HSE06 predicts that triclinic PdSBrCl (P-1, triclinic) has a theoretical bandgap of 2.34 eV.

r²SCAN+rVV10 gives β-BiI an average volume per atom of 40.1 Å3/atom. Measurements on it find a volume of 39.78 Å³/atom (diffraction).

r²SCAN with independent particles and HSE06's gap, where absorption reaches 1 per μm gives monoclinic Na3Br3(ClO2)2 (C2/m, monoclinic) (gap: HSE06, wavelength: 589, thickness: 500) an E(α = 1 μm⁻¹) of 3.20 eV.

r2SCAN gives monoclinic HgPt4S5 (P2/c, monoclinic) an optical dielectric constant of 12.43.

r²SCAN+U gives trigonal YNiF7 (P312, trigonal) an average volume per atom of 14.3 Å3/atom.

r²SCAN+rVV10 gives PbSnS3 (Pnma) a formation energy per atom of -0.60 eV/atom.

r2SCAN predicts that monoclinic K2NbO3(OH) (P21, monoclinic) has an average volume per atom of 13.3 Å3/atom.

r2SCAN predicts that tetragonal PaOS (P4/nmm, tetragonal) has a net magnetic moment μ of 0.00 μB per atom.